{"formula": "Ga2NiSc (001) surface", "sg": "Cmcm", "case": "12.8 Å film", "xc": "vdW-DF2", "electronic density of states near the Fermi level (within about 0.2 eV) [states/eV per atom]": 0.601}
{"formula": "TiNb2Mo", "sg": "Fm-3m", "case": "(110) surface, 9.1 Å film", "xc": "SG4", "electronic density of states near the Fermi level (within about 0.2 eV) [states/eV per atom]": 1.492}
{"formula": "Si2Ti2W", "case": "slab cut parallel to the (101) plane, about 11 Å thick (on the ordered crystal's own axes), with Hf for the outermost Ti", "xc": "DFT (LDA)", "electronic density of states near the Fermi level (within about 0.2 eV) [states/eV per atom]": 0.526}
{"formula": "MoV", "sg": "Pmmn", "xc": "vdW-DF3-opt1", "electronic density of states near the Fermi level (within about 0.2 eV) [states/eV per atom]": 0.820}
{"formula": "CaGa2Pt2Sc (11-20) surface", "sg": "P-3m1", "case": "6.6 Å film", "xc": "DFT (PBEsol)", "electronic density of states near the Fermi level (within about 0.2 eV) [states/eV per atom]": 0.973}
{"formula": "Ga2Ni5Si (100) surface", "sg": "I4/mmm", "case": "3.6 Å film", "xc": "DFT (r2SCAN)", "remark": "doubtful", "electronic density of states near the Fermi level (within about 0.2 eV) [states/eV per atom]": 0.697}
{"formula": "Al3FeLa3Si2 (10-10) surface", "sg": "P-62m", "case": "12.2 Å film", "xc": "r2SCAN+rVV10", "electronic density of states near the Fermi level (within about 0.2 eV) [states/eV per atom]": 0.320}
{"formula": "Au2GeBi2", "sg": "P-1", "xc": "DFT (LDA)", "electronic density of states near the Fermi level (within about 0.2 eV) [states/eV per atom]": 0.415}
{"formula": "Co2Y2Zn (100) surface", "sg": "Immm", "case": "8.1 Å film", "xc": "DFT (r2SCAN)", "electronic density of states near the Fermi level (within about 0.2 eV) [states/eV per atom]": 0.836}
{"formula": "B2 MgTb", "xc": "mBEEF", "electronic density of states near the Fermi level (within about 0.2 eV) [states/eV per atom]": 3.570, "average Fermi velocity [10⁵ m/s]": 0.910, "DOS spin polarization near EF [%]": -74.84, "maximum local spin moment [μB]": 5.840, "experimental value": "ordered moment = 7.34 μB (for Tb, 4.2 K, neutron diffraction)"}
{"formula": "NiFe2Se4", "sg": "C2/m", "case": "(001) surface, 15.6 Å film", "xc": "DFT (r2SCAN)", "remark": "doubtful", "electronic density of states near the Fermi level (within about 0.2 eV) [states/eV per atom]": 0.511, "DOS spin polarization near EF [%]": -10.62, "maximum local spin moment [μB]": 2.999}
{"formula": "CaNiP2Pd", "case": "slab cut parallel to the (100) plane, about 8 Å thick, with Ba for the outermost Ca", "xc": "DFT (PBEsol)", "electronic density of states near the Fermi level (within about 0.2 eV) [states/eV per atom]": 0.416}
{"formula": "FeCo5", "sg": "P-3m1", "xc": "DFT (r2SCAN)", "electronic density of states near the Fermi level (within about 0.2 eV) [states/eV per atom]": 0.821, "DOS spin polarization near EF [%]": -66.98, "maximum local spin moment [μB]": 2.880}
{"formula": "AuCoIn3", "sg": "P3m1", "xc": "r2SCAN+rVV10", "electronic density of states near the Fermi level (within about 0.2 eV) [states/eV per atom]": 0.301}
{"formula": "In2La4O", "sg": "I4/mmm", "xc": "HSE03", "electronic density of states near the Fermi level (within about 0.2 eV) [states/eV per atom]": 0.518}
{"formula": "CaYPt2", "sg": "Fm-3m", "xc": "r2SCAN+SOC", "electronic density of states near the Fermi level (within about 0.2 eV) [states/eV per atom]": 0.433, "average Fermi velocity [10⁵ m/s]": 7.835}
{"formula": "Ag2LaZn2 (100) surface", "sg": "I4/mmm", "case": "6.4 Å film", "xc": "DFT (LDA)", "electronic density of states near the Fermi level (within about 0.2 eV) [states/eV per atom]": 0.756}
{"formula": "MnCo5", "sg": "P4/mmm", "case": "(110) surface, 3.4 Å film", "xc": "DFT (r2SCAN)", "electronic density of states near the Fermi level (within about 0.2 eV) [states/eV per atom]": 0.647, "DOS spin polarization near EF [%]": -66.59, "maximum local spin moment [μB]": 4.023}
{"formula": "MnCo2Al", "sg": "Fm-3m", "xc": "PBEsol+SOC", "electronic density of states near the Fermi level (within about 0.2 eV) [states/eV per atom]": 0.523, "maximum local spin moment [μB]": 2.607, "maximum magnitude of the site-projected orbital moment [μB]": 0.015}
{"formula": "MgTi2Zr3 (110) surface", "sg": "P4/mmm", "case": "4.3 Å film", "xc": "DFT (PBEsol)", "electronic density of states near the Fermi level (within about 0.2 eV) [states/eV per atom]": 1.160}
{"formula": "InPt5", "case": "slab cut parallel to the (010) plane, about 8 Å thick ({110} on the underlying cubic axes)", "xc": "HISS", "electronic density of states near the Fermi level (within about 0.2 eV) [states/eV per atom]": 0.587}
{"formula": "CaNi2P4 (010) surface", "sg": "Fddd", "case": "6.9 Å film", "xc": "DFT (r2SCAN)", "electronic density of states near the Fermi level (within about 0.2 eV) [states/eV per atom]": 0.373}
{"formula": "VMo2B2", "sg": "P4/mbm", "case": "(101) surface, 6.9 Å film", "xc": "DFT (PBEsol)", "electronic density of states near the Fermi level (within about 0.2 eV) [states/eV per atom]": 0.618}
{"formula": "AlCu4Sc5", "case": "slab cut parallel to the (101) plane, about 13 Å thick ({510} on the underlying cubic axes), with Ag for the outermost Cu", "xc": "DFT (PBEsol)", "electronic density of states near the Fermi level (within about 0.2 eV) [states/eV per atom]": 0.875, "DOS spin polarization near EF [%]": 1.33, "maximum local spin moment [μB]": 0.081}